hexagonal gallium(III) phosphide, (10-10) facet, film 13.3 angstroms in thickness by PET-OMat-S (machine-learned potential) -> surface formation energy 0.6 J/m^2 [measured: GaP (zinc-blende, F-43m): surface energy = 1.9 J/m² ((110) face)]
orthorhombic bismuth triselenide, (100) facet, film 17.5 angstroms in thickness by PBE+D3(BJ) -> ionization energy 5.3 eV
2H-WSSe (P6₃mc, No. 186), 2D form, layer count 3 by WC -> calculated bandgap 0.3 eV [measured: WSSe (P3m1): optical gap = 1.89 eV (film, 1 layer, 4 K, reflectance contrast and photoluminescence)]
FePtNi (Imm2), (100) surface, 5.4 Å film by GGA-PBE -> net magnetic moment μ 1.4 μ_B/atom
LiAgCl₂ (I4₁/amd, No. 141), Ni_Ag, sublattice concentration 1/8 by GGA-PBE -> net spin magnetization integrated over the cell 1 μ_B, largest atomic spin magnetic moment 0.835 μ_B
Mo2V2SeTe7 (P3m1), neutral Mo vacancy (site 1 of 2), 36-atom cell, from the pure elements by MACE-MPA-0 (machine-learned potential) (remark: doubtful: it includes the strain energy of another functional's geometry) -> formation enthalpy 2.0 eV
PtNiGeSi (Pmc2₁, No. 26), (010) facet, film 5.9 angstroms in thickness by MACE-MPA-0 (machine-learned potential) -> surface formation energy 1.4 J/m^2
CoRu₂Ni₂Si₁₀ (Imm2, No. 44) by GGA-PBE -> average bond length from Ru to its 8 closest atoms 2.446 Å
Rb₂SnBr₃Cl₃ (Fmm2, No. 42), neutral V_Sn, 36-atom simulation cell by r²SCAN -> calculated widest gap in the density of states around E_F 1.405 eV, calculated highest occupied to lowest unoccupied eigenvalue gap 1.405 eV [measured: undoped Rb2SnBr3Cl3 (alloy, Fm-3m): optical gap = 3.14 eV (diffuse reflectance)]
zirconium(IV) sulfide (P2₁/c, No. 14), (010) facet, film 9.5 angstroms in thickness by GGA-PBEsol -> ionization energy 4.1 eV [measured: ZrS2 (P-3m1): ionisation energy = 6.9 eV (single crystal, (001) face, photoemission threshold)]
V₂TaNbAs₄Br₄, 2D form by optB86b-vdW (remark: doubtful: it includes the strain energy of another functional's geometry) -> mixing enthalpy ΔH_mix with respect to VNbAs₂Br₂ and VTaAs₂Br₂ in the same 2D structure -0.778 meV/atom
Y3Ru (Pnma), (010) surface, 13.6 Å film by rev-vdW-DF2 (remark: doubtful: it includes the strain energy of another functional's geometry) -> surface formation energy 1.2 J/m^2
MgIn2Sb (Cm) by GGA-PBEsol -> average DOS within approximately ±0.2 eV of the Fermi level 0.322 states/eV per atom, mean magnitude of the group velocity on the Fermi surface 8.110 10⁵ m/s
ordered Si₁.₅Ge₀.₅C (C2, No. 5), (100) facet, film 9.9 angstroms in thickness by GGA-PBEsol -> calculated bandgap 0.5 eV
ordered Al₁.₅In₀.₅O₃ (Pc, No. 7) by GGA-PBE -> volume per atom 9 Å^3/atom
ordered Ga₀.₅Al₀.₅N, slab cut parallel to the (100) plane, film thickness ca. 10 Å, Miller–Bravais indices {11-20} in the hexagonal parent, Sb substitution at the outermost Al positions by PBE+D3 -> electron affinity (EA) 2.9 eV
potassium bisulfide (P2₁/m, No. 11), (100) facet, film 8.4 angstroms in thickness by PBE+D3 -> electron affinity (EA) 1.4 eV
3R-MoSSe (R3m, No. 160), 2D form, layer count 4 by r2SCAN+rVV10 (remark: doubtful) -> vacuum work function 5.9 eV
TaMo₂SnS₈ (P-6m2, No. 187) by r²SCAN -> calculated bandgap 0.0 eV
ordered GeTe₀.₂₅Se₀.₇₅ (R3m, No. 160) by LDA -> G_VRH 33.06 GPa, Young's modulus (Voigt–Reuss–Hill average) 81.16 GPa, stiffness matrix element C11 115.0 GPa, stiffness matrix element C12 27.77 GPa, stiffness matrix element C13 31.37 GPa, stiffness matrix element C33 57.65 GPa
TiVSi4 (F222), (110) surface, 6.1 Å film by GGA-PBEsol -> vacuum work function 4.3 eV
MgSc₂Ga₂ (P4/mbm, No. 127) by MS2 -> average DOS within approximately ±0.4 eV of the Fermi level 0.654 states/eV per atom
Si2GeSn (R3m), (11-20) surface, 4.1 Å film, hydrogen-capped by GGA-PBEsol -> ionization energy 5.0 eV
ZrBeSi (P6₃/mmc, No. 194), (11-20) facet, film 5.6 angstroms in thickness by GGA-PBEsol -> average distance from each atom to its closest neighbor 2.354 Å, height difference between the highest and lowest nuclei in the film 3.902 Å, shortest interatomic distance d_min 2.158 Å